r2SCAN+rVV10 gives Co2YP2 (I4/mmm) a total magnetic moment per atom of 0.32 Bohr magnetons per atom. As measured, AlNiCoMn (alloy, Pm-3m) has a saturation moment per atom of 1.175 μB (5 K, magnetisation isotherm to 50 kOe). r2SCAN+rVV10 gives AlNiCoMn (F-43m) a total magnetic moment per atom of 1.25 Bohr magnetons per atom. r2SCAN predicts that CuVZr (Imma) (lattice fixed to that of ZrVIr) (remark: doubtful: the cells may be in different spin or electronic states, so their differences needn't come from the stated change) has a total magnetic moment per atom of 0.46 Bohr magnetons per atom. r2SCAN predicts that GaAg3Eu (I4mm) has a total magnetic moment per atom of 1.45 Bohr magnetons per atom. MS-B86bl predicts that Ag2NiSn (P4/mmm) (on the lattice of Cu2NiSn) has a total magnetic moment per atom of 0.00 Bohr magnetons per atom. r2SCAN+rVV10 gives FeMn2CrTa2 (C2/m) (remark: doubtful) a total magnetic moment per atom of 0.79 Bohr magnetons per atom. r2SCAN+rVV10 gives MnCaBr5Cl (P1) a total magnetic moment per atom of 0.38 Bohr magnetons per atom. PBEsol predicts that Al2CoMn2Fe (I4/mmm) has a total magnetic moment per atom of 0.83 Bohr magnetons per atom. HSE06 predicts that MoCs2Br5 (P4/mmm) (remark: not the ground state) has a total magnetic moment per atom of 0.38 Bohr magnetons per atom. HISS predicts that ReLi2Cl6 (R-3) has a total magnetic moment per atom of 0.33 Bohr magnetons per atom. r2SCAN+SOC gives GaRu2Cr (Fm-3m) a total magnetic moment per atom of 0.33 Bohr magnetons per atom. PBEsol predicts that MnAgO2 (C2/m) (biaxially strained by -2% in the (100) plane) (remark: not the ground state) has a total magnetic moment per atom of 0.99 Bohr magnetons per atom. mBEEF predicts that Mo3Rh2Co (P-6m2) (at 8 GPa) has a total magnetic moment per atom of 0.12 Bohr magnetons per atom. r2SCAN+SOC predicts that L10 PdMn (P4/mmm) (uniaxial strain ε = +2% along [001]) has a total magnetic moment per atom of 0.00 Bohr magnetons per atom. MGGAC predicts that Fr2MnI2Cl4 (I4/mmm) has a total magnetic moment per atom of 0.33 Bohr magnetons per atom. In the lab, unstrained Pd3Co (phase not stated) shows a saturation moment per atom of 0.84 μB. LDA gives Pd3Co (P4/mmm) (biaxially strained by -2% in the (001) plane) a total magnetic moment per atom of 0.66 Bohr magnetons per atom. HSE06+D3(BJ) gives VF2Cl2 (P2/c) (P = 3 GPa) a total magnetic moment per atom of 0.20 Bohr magnetons per atom. r2SCAN+rVV10 gives CrAg2O2 (P-3m1) a total magnetic moment per atom of 0.55 Bohr magnetons per atom. vdW-DF predicts that PdPtFe2 (P4/mmm) (biaxially strained by +0.8% in the (001) plane) has a total magnetic moment per atom of 1.68 Bohr magnetons per atom. PBEsol gives MnCo2Ga3 (P4/mmm) a total magnetic moment per atom of 0.39 Bohr magnetons per atom. r2SCAN+rVV10 gives Sr2CrO2Cl2 (I4/mmm) (remark: not the ground state) a total magnetic moment per atom of 0.57 Bohr magnetons per atom. AM05 predicts that ZnMnLa2N (P4/mmm) has a total magnetic moment per atom of 0.00 Bohr magnetons per atom. r2SCAN+rVV10 predicts that AcCuSO6 (P312) has a total magnetic moment per atom of 0.22 Bohr magnetons per atom. PBEsol predicts that SnNi2Er2 (Immm) (lattice fixed to that of Y2Ni2Sn) has a total magnetic moment per atom of 1.04 Bohr magnetons per atom. r2SCAN predicts that MnW2Se4Te2 (P3m1) (remark: not the ground state) has a total magnetic moment per atom of 0.33 Bohr magnetons per atom. HSE06 gives ReRhCoSi (F-43m) (on the lattice of MnRhCoSi) a total magnetic moment per atom of 1.22 Bohr magnetons per atom. optB86b-vdW predicts that NiIrSr2O6 (I4/m) has a total magnetic moment per atom of 0.48 Bohr magnetons per atom. LDA gives CuCrO2 (copper(I) chromite) (Cmcm) (P = 1.5 GPa) a total magnetic moment per atom of 0.00 Bohr magnetons per atom. LDA gives TaSnMnS6 (P3m1) a total magnetic moment per atom of 0.32 Bohr magnetons per atom. LDA+SOC predicts that AlMnTe (F-43m) (remark: not the ground state) has a total magnetic moment per atom of 1.19 Bohr magnetons per atom. r2SCAN+SOC predicts that rhombohedral nickel(III) fluoride (R-3c) has a total magnetic moment per atom of 0.25 Bohr magnetons per atom. LDA gives Ir2CaO6 (P-31m) (lattice fixed to that of BaIr2O6) a total magnetic moment per atom of 0.22 Bohr magnetons per atom.